| crystal | symmetry | case | theory | remark | result | measured |
|---|---|---|---|---|---|---|
| CuAuHf$_4$ | C2/m, #12 | biaxially strained by -3% in the (001) plane | MACE-MPA-0 (machine-learned potential) | - | E(ε) − E(0) 25.03 meV/atom; mean in-plane stress (negative in compression) -6.787 GPa | - |
| stishovite (silicon dioxide) | - | - | PBE0 | - | calculated E$_{gap}$ 7.86 eV | optical gap = 8.75 eV (single crystal, 290 K, optical absorption threshold) |
| InCu | Pm$\bar{3}$m, #221 | - | AM05 | - | mean density of states in a window of roughly ±0.2 eV centred on E$_F$ 0.383 states/eV per atom; avg. Fermi velocity v$_F$ 10.87 10⁵ m/s | - |
| Fe$_4$O$_3$F$_5$ | Amm2, #38 | [010] axis strained by -2.25%, remaining dimensions unchanged | DFT (PBEsol) | - | maximum atom-resolved spin moment 3.728 Bohr magnetons | - |
| ordered In$_{0.5}$Ga$_{0.5}$BN$_2$ | P$\bar{4}$2m, #111 | - | PET-OMAD-S+D3(BJ) (machine-learned potential) | - | G$_{VRH}$ 119.7 GPa; Young's modulus (Voigt–Reuss–Hill average) 307.8 GPa; elastic constant C$_{11}$ 348.7 GPa; elastic constant C$_{12}$ 175.2 GPa; elastic constant C$_{13}$ 165.8 GPa; elastic constant C$_{33}$ 459.9 GPa | - |
| ordered VOCl$_{0.5}$Br$_{0.5}$ | - | isolated sheet, +2.4% equibiaxial in-plane strain | DFT (PBE) | doubtful | work function Φ 5.18 eV | - |
| Sc4InN5 | Immm | +1.5% biaxial strain in the (001) plane | MACE-MPA-0+D3(BJ) (machine-learned potential) | - | E(ε) − E(0) 7.378 meV/atom; mean in-plane stress (negative in compression) 6.721 GPa | - |
| PtCoGeSi | Pmn2$_1$, #31 | - | DFT (PBEsol) | - | mean density of states in a window of roughly ±0.2 eV centred on E$_F$ 0.223 states/eV per atom | - |
| ordered Mg$_{0.6}$Cd$_{0.4}$O | I4/mmm, #139 | - | DFT (PBE) | - | calculated direct band gap 2.197 eV | - |
| rocksalt hafnium monocarbide | - | - | DFT (r2SCAN) | - | mean density of states in a window of roughly ±0.2 eV centred on E$_F$ 0.116 states/eV per atom | - |
| Ti$_2$HfBa$_3$O$_9$ | Cmmm, #65 | - | PBEsol+U | - | calculated direct band gap 2.519 eV | - |
| ZrZnCu$_2$S$_4$ | I$\bar{4}$2m, #121 | uniaxial [001] strain of -2.25% | PET-OMat-S (machine-learned potential) | - | cell volume per atom 20.1 Å³ per atom | - |
| Nb$_2$TaHfN$_4$ | Pmm2, #25 | biaxially strained by -0.5% in the (001) plane | DFT (PBE) | - | mean density of states in a window of roughly ±0.2 eV centred on E$_F$ 0.332 states/eV per atom | - |
| SnPtS4 | C2/m | - | rVV10 | - | conduction-band effective mass 0.41 mₑ | - |
| TaInS$_2$Se$_2$ | Pm, #6 | - | DFT-LDA | doubtful: it includes the strain energy of another functional's geometry | heat of formation -0.67 eV/atom | - |
| Co$_6$SrEu$_2$P$_6$ | Immm, #71 | - | PBE+U | - | maximum atom-resolved spin moment 6.720 Bohr magnetons | - |
| Al$_4$Ni$_2$CoRu | R$\bar{3}$m, #166 | biaxially strained by -0.8% in the (0001) plane | PET-OMat-S (machine-learned potential) | - | cell volume per atom 12.2 Å³ per atom | - |
| KNbS3 | R3m | - | DFT (PBE) | - | calculated direct band gap 1.382 eV | - |
| ordered W$_{0.25}$Mo$_{0.75}$S$_{1.5}$Se$_{0.5}$ | Cm, #8 | - | DFT-LDA | - | hole effective mass (harmonic mean over directions) 0.750 mₑ | - |
| Ni$_2$Ta | I4/mmm, #139 | (100) plane strained biaxially by +2.25%, remaining dimensions unchanged | EAM (force field) | without LO-TO splitting | top zone-centre optical mode 230 1/cm | - |
| InScO$_3$ | Cc, #9 | in the ScBiO$_3$ lattice | DFT (PBEsol) | - | calculated direct band gap 1.776 eV | - |
| HfZrV2Si4 | Pmm2 | at 5 GPa | DFT (r2SCAN) | - | maximum first-shell Si–neighbour separation r$_{max}$ 2.987 Å; volumetric strain -3.162 % | - |
| MnGe$_4$Se$_2$Te$_3$ | I4mm, #107 | uniaxial [001] strain of +2% | DFT (PBE) | - | lattice parameter a 4.123 Å; unit-cell edge length c 30.02 Å; crystal density 5.767 g/cm^3; mean NN distance 2.778 Å; smallest first-neighbour distance of germanium 2.607 Å; maximum first-shell Ge–neighbour separation r$_{max}$ 3.475 Å | - |
| ordered Zr$_{0.5}$Ti$_{0.5}$PdSi$_2$ | Pm, #6 | biaxially strained by -2% in the (100) plane | DFT (r2SCAN) | - | mean density of states in a window of roughly ±0.2 eV centred on E$_F$ 0.281 states/eV per atom; E(ε) − E(0) 6.810 meV/atom; mean in-plane stress (negative in compression) -3.492 GPa | - |
| HfTi3N4 | C2/m | -1% biaxial strain in the (100) plane | DFT (r2SCAN) | - | cell volume per atom 10.0 Å³ per atom | - |
| TaZrSi$_2$ | Pmmm, #47 | - | DFT (PBEsol) | - | heat of formation -0.44 eV/atom | - |
| SnBa$_2$ | Pnma, #62 | uniaxial [001] strain of +4.5% | DFT (PBE) | - | E(ε) − E(0) 7.866 meV/atom; σ$_{uniaxial}$ (tensile > 0) 1.267 GPa | - |
| In$_3$Li | Pm$\bar{3}$m, #221 | - | DFT (PBEsol) | - | heat of formation -0.17 eV/atom | - |
| BaSnHfTiO6 | F-43m | - | MACE-MPA-0+D3(BJ) (machine-learned potential) | without LO-TO splitting | top zone-centre optical mode 787 1/cm | - |
| GeSSe | P3m1, #156 | - | r2SCAN+D3(BJ) | - | cell volume per atom 21.2 Å³ per atom | - |
| FeLu$_2$B$_4$ | Ibam, #72 | - | DFT (PBE) | - | lattice parameter a 7.702 Å; lattice parameter b 10.20 Å; unit-cell edge length c 5.018 Å | - |
| AlNiTi | P3m1, #156 | - | DFT (PBE) | - | heat of formation -0.21 eV/atom | - |